Calculated properties

rSCAN predicts that tetragonal LaVO$_4$ (remark: doubtful) has a hole mass (harmonic mean over directions) of 1.546 m_e.
r2SCAN predicts that Hg1 Pb5 S6 (C2/m, No. 12) (-1.6% biaxial strain parallel to (001)) (remark: doubtful) has a hole mass (harmonic mean over directions) of 0.244 m_e.
rev-vdW-DF2 predicts that Al1 Sb1 Se1 (Cm, No. 8) has a hole mass (harmonic mean over directions) of 0.395 m_e.
GLLB-SC predicts that Mo2 Se1 Te7 W2 (P3m1, No. 156) (remark: doubtful) has a hole mass (harmonic mean over directions) of 1.655 m_e.
SG4 predicts that F3 P1 (Ama2, No. 40) (pressurized to 4 GPa) (remark: doubtful) has a hole mass (harmonic mean over directions) of 5.726 m_e.
r²SCAN+D3(BJ) gives InGa2TeSe2 (P3m1) a hole mass (harmonic mean over directions) of 0.216 m_e.
optPBE-vdW gives Fe1 H6 Pb2 (Fm-3m, No. 225) (remark: doubtful) a hole mass (harmonic mean over directions) of 4.328 m_e.
r2SCAN predicts that Ca4Ti3O10 (I4/mmm) has a hole mass (harmonic mean over directions) of 1.296 m_e.
r2SCAN predicts that Al2 P2 Sr1 (P6$_3$/mmc, No. 194) has a hole mass (harmonic mean over directions) of 0.223 m_e, a shear modulus (Hill average) of 49.48 GPa, a Young's modulus (Hill average) of 120.0 GPa, an elastic constant C11 of 138.8 GPa and an elastic constant C12 of 36.70 GPa.
MS2 gives Mg3 O6 W1 (R3, No. 146) a hole mass (harmonic mean over directions) of 1.878 m_e.
r2SCAN predicts that Ca1 Cd1 H1 P1 (P6$_3$mc, No. 186) has a hole mass (harmonic mean over directions) of 0.651 m_e.
r2SCAN gives Ca1 O12 Sr3 (C2, No. 5) (under +1.8% shear between [010] and [001]) a hole mass (harmonic mean over directions) of 2.221 m_e, an energy relative to the unstrained cell of 0.259 meV/atom and a shear stress of 0.324 GPa.
r2SCAN gives coesite (SiO$_2$) (+2% biaxial strain parallel to (100)) a hole mass (harmonic mean over directions) of 3.134 m_e, a median energy of the optical transitions of 14.25 eV, an energy relative to the unstrained cell of 5.624 meV/atom and a mean in-plane stress, positive in tension of 4.172 GPa.
r2SCAN gives Ag2 Al1 Ga1 Se4 (I-4, No. 82) (-1.6% biaxial strain parallel to (001)) a hole mass (harmonic mean over directions) of 0.377 m_e, an energy relative to the unstrained cell of 2.227 meV/atom and a mean in-plane stress, positive in tension of -0.904 GPa.
r²SCAN+D3(BJ) gives hexagonal ZnS (under +1.2% shear between [1-100] and [11-20]) a hole mass (harmonic mean over directions) of 0.449 m_e, an energy relative to the unstrained cell of 0.304 meV/atom and a shear stress of 0.423 GPa. Measurements on unstrained ZnS (P63mc) find a hole mass of 1.4 m_e (along c, top).
mBJ predicts that Cd2 S1 Se2 Zn1 (Cmc2$_1$, No. 36) (under uniaxial strain of +2.4% in the [100] direction, other dimensions fixed) has a hole mass (harmonic mean over directions) of 0.500 m_e.